First-principles data

formula, symmetry, case, functional, θ_D from elastic constants [K], expt.
Al3Sb2As, Cm, -, MACE-MPA-0 (machine-learned potential), 283.2, -
Cu2HgSiSTe3, Cm, -, GGA-PBEsol, 220.1, -
Sn5Se7, C2/m, -, GGA-PBEsol, 190.1, -
TiPt5, Cmmm, -, GGA-PBEsol, 318.9, -
BiSbNb2O8, Cm, -, HISS, 328.1, -
PdAg, P-6m2, -, r²SCAN, 270.4, -
BiGaSeO6, P312, -, GGA-PBEsol, 453.2, -
Mg4HgSeTe4, Imm2, -, PET-OMAD-S (machine-learned potential), 157.2, -
Ta2VNi, P4/mmm, -, HSE, 293.4, -
NaReCl6, R-3, -, GGA-PBEsol, 104.7, -
Al2SiSe, I-42d, -, GGA-PBEsol, 383.8, -
Zn2Ge2PAs3, C2, -, GGA-PBEsol, 343.4, -
LiYSSe, R3m, -, HISS, 304.7, -
Zr2PdAu, P4/mmm, -, GGA-PBEsol, 217.6, -
TiRhPtAu, Pmmm, -, HSE, 372.6, -
YScCuAg, P4mm, -, GGA-PBEsol, 298.6, -
HfAl2, Cmmm, -, HSE, 433.4, -
ZrTi5O6, P-62m, -, MACE-MPA-0 (machine-learned potential), 508.6, -
Sn4GeSi3, Pmm2, -, PET-OMat-S (machine-learned potential), 281.6, -
Sr4GeTe5, I4/mmm, -, GGA-PBEsol, 213.0, -
PbCrF6, R-3, -, GGA-PBEsol, 186.6, -
Zr3TaCN3, Amm2, -, GGA-PBEsol, 638.2, -
orthorhombic lead chloride, -, at 8 GPa, r²SCAN, 206.5, "PbCl2 (orthorhombic, Pnma) at ambient pressure: Debye temperature = 148.7 K (298 K, from elastic constants, from Hill average velocities, Brillouin scattering elastic constants)"
baddeleyite-type hafnium oxide, -, at 6 GPa, GGA-PBEsol, 478.1, "HfO2 (P21/c) at ambient pressure: Debye temperature = 484 K (polycrystal, from elastic constants, from sonic-resonance elastic moduli)"